First-principles data

formula	symmetry	system	experiment	method	remark	result
Rb2LiAlF6	Fm-3m	compare: structure	-	RPBE against the same structure	-	energy in RPBE above the lower structure in its try's report 32 meV per atom
U3Rh2PtZn3	P-62m	-	-	DFT-r2SCAN	-	density 12.69 g/cm³; energy above competing phases 6 meV/atom; cohesive energy 4.70 eV/atom; states at Fermi level 0.94 per eV per atom
RbBr5	No. 139	-	-	r²SCAN+rVV10	-	energy of formation -0.64 eV per atom
CsRbK2Te6	No. 6	no spin	-	DFT-r2SCAN	-	density 4.35 g/cm³; cohesive energy 2.54 eV/atom
CsTaOF4	No. 83	-	-	r²SCAN+rVV10	-	bulk modulus 34 GPa
Li7P5	P-43m	-	-	LAK	-	density 1.75 g/cm³; energy above competing phases 67 meV/atom
Gd2SbAs	R-3m	-	-	r²SCAN+rVV10	-	net moment 0.00 μB per atom
BiAuSe2	No. 164	-	-	r²SCAN+rVV10	-	calculated band gap 0.07 eV
thortveitite-type magnesium pyroarsenate	-	-	-	DFT-r2SCAN	-	shear modulus 56.4 GPa; Young's modulus 146 GPa
LiNiSnO4	No. 74	-	-	DFT-r2SCAN	-	calculated band gap 0.44 eV
Cs3Ni2O5	No. 65	-	-	DFT-r2SCAN	-	calculated band gap 0.00 eV
tetragonal bismuth oxide iodide	-	-	band gap 1.7 eV (matlockite, approximate value)	an optimally tuned hybrid with spin-orbit coupling	-	calculated band gap 2.31 eV
BaFeO4 (barium ferrate)	No. 88	-	BaFeO4 (Pnma): volume 15.08 Å³/atom (diffraction)	DFT-r2SCAN	-	volume 15.4 Å³ per atom
Au4Al	Im-3m	-	-	DFT-r2SCAN	-	net moment 0.00 μB per atom
Ag2Cr3NbS8	No. 5	-	-	DFT-r2SCAN	the magnetic order is undecided	net moment 0.64 μB per atom
Y2MnRhO6	No. 14	-	-	DFT-PBE	-	energy of formation -2.38 eV per atom
Li4IrGa2	No. 166	-	-	DFT-r2SCAN	-	energy of formation -0.38 eV per atom
Fe7Sn	No. 229	-	-	DFT-r2SCAN	-	energy of formation 0.07 eV per atom
TcCl3 (technetium trichloride)	No. 12	-	volume 21.35 Å³/atom (100 K, diffraction)	r²SCAN+rVV10	-	volume 21.3 Å³ per atom
Li2NiF4 (lithium tetrafluoronickelate(II))	No. 74	-	Li2NiF4 (inverse spinel, Fd-3m): density 3.44 g/cm³	r²SCAN+U	-	density 3.49 g/cm³; energy above competing phases 6 meV/atom
Tl3LuV2O8	No. 164	-	-	r²SCAN+rVV10	-	net moment 0.00 μB per atom
LiCu3Tc2O6	No. 12	-	-	DFT-r2SCAN	-	volume 11.4 Å³ per atom
RbAuF6	No. 148	-	-	r²SCAN+rVV10	-	volume 15.1 Å³ per atom
MnFeCo3	I4mm	-	-	DFT-r2SCAN	-	net moment 2.34 μB per atom
Ac3O4(N3)	No. 65	-	-	r²SCANh	-	volume 18.2 Å³ per atom
Na3SbSe3	No. 198	-	-	r²SCAN+rVV10	-	density 4.00 g/cm³; energy above competing phases -21 meV/atom; cohesive energy 3.03 eV/atom
cubic caesium cadmium chloride	-	-	volume 28.12 Å³/atom (diffraction)	DFT-PBE	-	volume 30.2 Å³ per atom
HfPd	Pm-3m	-	-	DFT-r2SCAN	-	bulk modulus 163 GPa
BiInS3	No. 62	-	-	rev-vdW-DF2	-	net moment 0.00 μB per atom
KAg2VS4	Pma2	-	-	r²SCAN+rVV10	-	density 3.37 g/cm³; energy above competing phases 35 meV/atom; cohesive energy 3.81 eV/atom
rutile SnO2	P42/mnm	-	band gap 3.6 eV (n-type)	DFT-HSE06	-	calculated band gap 2.93 eV
LiZn2InSe4	P-42m	-	-	evGW0 from PBE	-	least direct gap by evGW0 2.51 eV